Sr3Hf2NbO9 (P4/mmm)
functional: MACE-MPA-0 (machine-learned potential)
formation energy per atom: -3.32 eV atom⁻¹

strontium titanium ruthenium oxide Sr$_{2}$TiRuO$_{6}$ (P4/mmm, No. 123)
functional: DFT (r2SCAN)
length of lattice vector a: 3.922 Å
unit-cell parameter c: 7.865 Å
volumetric mass density: 5.766 g/cm³
mean nearest-neighbor separation: 2.114 Å
shortest bond length from Ru to its first coordination sphere: 1.961 Å
maximum first-shell bond length around ruthenium: 1.993 Å

Zn6HgTe7 (R3m)
functional: DFT (PBE)
cell volume per atom: 30.5 Å³/atom

zinc indium sulfide ZnIn$_{2}$S$_{4}$ (I$\bar{4}$, No. 82)
functional: SevenNet-l3i5 (machine-learned potential)
bulk modulus B: 33 GPa

rock-salt ScN (Fm$\bar{3}$m, No. 225), +2.25% shear strain between [001] and [110]
functional: PET-OMAD-S (machine-learned potential)
remark: without LO-TO splitting
highest optical phonon frequency at Γ: 348 cm⁻¹
expt.: ScN (Fm-3m): highest zone-centre phonon 340.7 cm⁻¹ (film, spectroscopic ellipsometry)

ordered Ga$_{0.25}$Al$_{0.75}$N (P$\bar{4}$m2, No. 115), -3.6% biaxial strain in the (110) plane
functional: PBEsol+D3(BJ)
cell volume per atom: 10.3 Å³/atom

ZrSi$_{2}$C$_{2}$Sn (Imm2, No. 44)
functional: DFT (PBE)
cell volume per atom: 15.9 Å³/atom

Ca3CS (Pm-3m)
functional: DFT (PBEsol)
cell volume per atom: 22.8 Å³/atom

platinum nickel silicide PtNi$_{7}$Si$_{8}$ (Cm, No. 8), at 2.5 GPa
functional: DFT (PBE)
cell volume per atom: 12.5 Å³/atom

LiI (P63mc)
functional: DFT (PBEsol)
remark: without LO-TO splitting
highest optical phonon frequency at Γ: 313 cm⁻¹
expt.: LiI (Fm-3m): highest zone-centre phonon 144 cm⁻¹ (film, far-infrared transmission)

cubic SnK$_{2}$Br$_{6}$ (Fm$\bar{3}$m, No. 225), -1.6% biaxial strain in the (001) plane
functional: SevenNet-0 (machine-learned potential)
cell volume per atom: 34.7 Å³/atom

monoclinic NiNaO$_{2}$
functional: DFT (r2SCAN)
total magnetic moment per atom: 0.25 Bohr magnetons per atom

tantalum niobium carbide TaNbC (P3m1, No. 156), +4.5% biaxial strain in the (10-10) plane
functional: PET-OMat-S (machine-learned potential)
cell volume per atom: 15.0 Å³/atom

RbSbO$_{2}$ (C2/c, No. 15), on the lattice of CsSbO2
functional: r²SCAN+rVV10
theoretical band-gap energy: 2.56 eV

ZrMn intermetallic (Cmmm, No. 65), on the lattice of NbMn
functional: DFT-LDA
total magnetic moment per atom: 0.00 Bohr magnetons per atom

Ca2In2O5 (Ima2)
functional: MACE-MPA-0+D3(BJ) (machine-learned potential)
cell volume per atom: 14.4 Å³/atom